Formula	Space group	System	Functional	Remark	Volume [Å³ per atom]	measured
AgCl6K2Lu	Fm-3m, cubic	external pressure of 4 GPa	PET-OMat-S (machine-learned potential)	-	26	-
BaBiFeO6Sr	F-43m, cubic	biaxial ε_∥ = +3.6%, (001) plane	MACE-MPA-0 (machine-learned potential)	not the ground state	15	-
Si2TiZr	Pm, monoclinic	-	DFT-PBEsol	-	16	-
PdCoOS	R3m	-2.4% uniaxial strain along [0001]	PET-OMat-S (machine-learned potential)	-	13	-
MoRu3	Imm2, orthorhombic	uniaxial strain ∥ [001]: -0.75%	PET-OMat-S (machine-learned potential)	-	14	-
O5Sc2Si	Cmc2_1, orthorhombic	-	MACE-MPA-0 (machine-learned potential)	-	12	-
Ge	Ia-3, cubic	-	GFN1-xTB (tight binding)	-	23	Ge (Fd-3m): volume 22.63 Å³/atom (298 K, diffraction)
O4TiZr	Pmmn, orthorhombic	-	DFT-r2SCAN	-	11	-